Computed values

hexagonal Ca4C3 [P6/mmm, #191] by DFT-r2SCAN -> ρ 1.68 g/cm^3, decomposition energy ΔEd (compound minus competing phases) 270 meV/atom, cohesive energy 4.38 eV/atom, density of states at the Fermi energy 0.40 per eV per atom
trigonal BiPO4 by DFT-r2SCAN -> bulk modulus B 64 GPa; vs observed: BiPO4 (monazite-type monoclinic (phase II), P21/c): bulk modulus 101 GPa (300 K, high-pressure powder XRD)
Fe5N [C2/m] by DFT-r2SCAN -> ρ 7.45 g/cm^3, decomposition energy ΔEd (compound minus competing phases) 53 meV/atom, cohesive energy 4.71 eV/atom, density of states at the Fermi energy 0.40 per eV per atom
trigonal Ca2Sb2O7 [P3121, #152] by DFT-r2SCAN -> net magnetic moment μ 0.0 μB/atom
rhombohedral ZrNb2O5 [R-3, #148] by DFT-r2SCAN -> calculated Eg (direct) 0.64 eV
cubic Sc3In [Pm-3m, #221] by DFT-r2SCAN -> net magnetic moment μ 0.5 μB/atom; vs observed: Sc3In (P63/mmc): saturation moment per atom 0.0413 μB
SrCa2In2N4 [P21/m] by PET-OMat, harmonic, on a structure that the potential relaxed and DFT didn't -> lowest zone-center optical phonon frequency (MLIP, imaginary shown as negative) 14 cm^-1, maximum phonon frequency at Γ from a machine-learned interatomic potential (no NAC) 1536 cm^-1, MLIP-predicted frequency of the softest cell-doubling mode (negative for an unstable mode) 7 cm^-1, frequency of the most unstable phonon mode with a machine-learned interatomic potential (negative, or 0 if all modes are stable) 0 cm^-1, highest phonon frequency from a machine-learned interatomic potential 1536 cm^-1, average phonon frequency from a machine-learning interatomic potential 269 cm^-1
rhombohedral Zn2TeSe [R3m, #160] by r2SCAN+rVV10 -> G 27 GPa, modulus of elasticity 70 GPa
rhombohedral Co3RhSi2 [R-3m, #166] by DFT-r2SCAN -> volume per atom 12 Å³ per atom
Cr4TcMn5H10 [P4/mmm] by DFT-r2SCAN -> largest site-resolved magnetic moment 2.63 μ_B, spontaneous magnetization 0.00 T, magnitude of the spin polarization at the Fermi level 0.00 %
CoRhZrTe6 [P-31c] by r2SCAN+rVV10 -> net magnetic moment μ 0.0 μB/atom
orthorhombic Fe6CoRh5 [Immm, #71] by DFT-r2SCAN -> volume per atom 13 Å³ per atom
tetragonal LaMnAsTe [I-4m2, #119] by r2SCAN+rVV10 -> net magnetic moment μ 0.0 μB/atom
triclinic Be4Al7BO16 [P1, #1] by DFT-r2SCAN -> G 154 GPa, modulus of elasticity 378 GPa
CuSc3O5 [P21/m] by DFT-r2SCAN -> calculated Eg (direct) 2.51 eV
PbMg2O4 [Imma] by DFT-r2SCAN -> volume per atom 12 Å³ per atom
trigonal Sc2Mg2N [P-3m1, #164] by DFT-r2SCAN -> volume per atom 19 Å³ per atom
trigonal Sr2NiRh2 [P-3m1, #164] by DFT-r2SCAN -> E_f -0.1 eV/atom
monoclinic RhGa3P2 [C2/m, #12] by r2SCAN+rVV10 -> ρ 5.72 g/cm^3, decomposition energy ΔEd (compound minus competing phases) 73 meV/atom, cohesive energy 4.19 eV/atom, density of states at the Fermi energy 0.09 per eV per atom
rhombohedral MnInO3 [R3m, #160] by DFT-r2SCAN -> E_f -1.9 eV/atom
tetragonal GaNbTe3 [P4/nmm, #129] by r2SCAN+rVV10 -> volume per atom 29 Å³ per atom
monoclinic As2TeS2 [C2/c, #15] by optB86b-vdW -> net magnetic moment μ 0.0 μB/atom
HoMnPS [P21/c] by r2SCAN+rVV10 (remark: 4f moments left out) -> net magnetic moment μ 0.0 μB/atom
monoclinic AuGaSiO5 [P21/c, #14] by DFT-r2SCAN -> net magnetic moment μ 0.0 μB/atom